| Compound | Symmetry | Case | Functional | Cell volume per atom [A^3/atom] | measured |
|---|---|---|---|---|---|
| BNbO4 | F-43m | - | r²SCAN | 18 | BNbO4 (I41/amd): volume 8.81 Å³/atom (diffraction) |
| barium silicide | C2/m | - | GGA-PBEsol | 24 | BaSi2 (P-3m1): volume 25.20 Å³/atom (diffraction) |
| BaMgOPo | P63mc | - | GGA-PBEsol | 28 | - |
| AlGa3Sb2Bi2 | Fmm2 | - | r²SCAN | 31 | - |
| antifluorite dimagnesium silicide | - | +1.2% [001] uniaxial strain | r2SCANh | 21 | unstrained Mg2Si (Fm-3m): volume 21.22 Å³/atom (diffraction) |
| Pt2CuGa | Fm-3m | - | GGA-PBEsol | 14 | - |
| Mg8SeSTe6 | Pm | -1% uniaxial strain along [010] | HSE | 31 | - |
| HPbSeBr | C2/m | - | rVV10 | 26 | - |